BaReO3 (P63/mmc, hexagonal); rSCAN (remark: doubtful: it includes the strain energy of another functional's geometry); heat of formation: -2.08 eV atom⁻¹
Hf3V2N5 (Immm, orthorhombic); LAK (remark: doubtful: it includes the strain energy of another functional's geometry); heat of formation: -1.64 eV atom⁻¹
Sc2YAl2N5 (R-3m, rhombohedral); LDA; heat of formation: -1.92 eV atom⁻¹
Mo2S3Se (Pmn21, orthorhombic); r2SCAN+rVV10 (remark: doubtful: it includes the strain energy of another functional's geometry); heat of formation: -0.97 eV atom⁻¹
PdSe (P42/m, tetragonal); optB86b-vdW (remark: doubtful: it includes the strain energy of another functional's geometry); heat of formation: -0.28 eV atom⁻¹
GeBiSbSe4 (I-4m2, tetragonal); RPBE; heat of formation: -0.17 eV atom⁻¹
V3As2Se3 (P-62m, hexagonal); PBE (remark: doubtful: it includes the strain energy of another functional's geometry); heat of formation: -0.23 eV atom⁻¹
MgSiN2 (P3m1, trigonal); PET-MAD-S 1.6 (machine-learned potential); heat of formation: -1.03 eV atom⁻¹
Fe5Co4Ni (R-3m, rhombohedral); PBEsol; heat of formation: 0.00 eV atom⁻¹
Pr2Fe4Ge5 (Ibam); PBE; heat of formation: -0.18 eV atom⁻¹
V3ZnO6 (Cmmm, orthorhombic); PBE+U; heat of formation: -2.14 eV atom⁻¹
Li6NBr3 (Fm-3m, cubic); PBE+D4; heat of formation: -1.18 eV atom⁻¹
InAlO3 (C2/m); SevenNet-l3i5 (machine-learned potential); heat of formation: -2.17 eV atom⁻¹
Ba2Zr2Co3O8 (I4/mmm, tetragonal); PBE (remark: doubtful: it includes the strain energy of another functional's geometry); heat of formation: -1.81 eV atom⁻¹
RhO2 (I41/amd, tetragonal); MACE-MPA-0 (machine-learned potential); heat of formation: -0.74 eV atom⁻¹ [experimental value: RhO2 (P42/mnm): formation enthalpy = -245 kJ/mol (extrapolated from measurements at 850 to 1,050 K, at 298 K, from a solid-state electrochemical cell's emf)]
NbWTi2O8 (Imm2, orthorhombic); revPBE (remark: doubtful: it includes the strain energy of another functional's geometry); heat of formation: -2.41 eV atom⁻¹
TiTaSiGe (Pmmm, orthorhombic); PBE; heat of formation: -0.33 eV atom⁻¹
GeZrO4 (R-3m, rhombohedral); r2SCAN (remark: doubtful: it includes the strain energy of another functional's geometry); heat of formation: -2.37 eV atom⁻¹
MgCd2TeO6 (Fm-3m, cubic); PBE; heat of formation: -1.23 eV atom⁻¹
Y2InGaSe6 (P-3m1, trigonal); optB88-vdW; heat of formation: -0.95 eV atom⁻¹
Li2NbSbO6 (R3); PBE; heat of formation: -2.10 eV atom⁻¹
La3Zr3In2C2 (P-4m2); MACE-MPA-0 (machine-learned potential); heat of formation: -0.32 eV atom⁻¹
Pb2ZrTiO6 (P4/mmm), started as P4/mmm; PBE; heat of formation: -2.37 eV atom⁻¹
Zn5S2Se2Te (I4mm, tetragonal); PBEsol; heat of formation: -0.41 eV atom⁻¹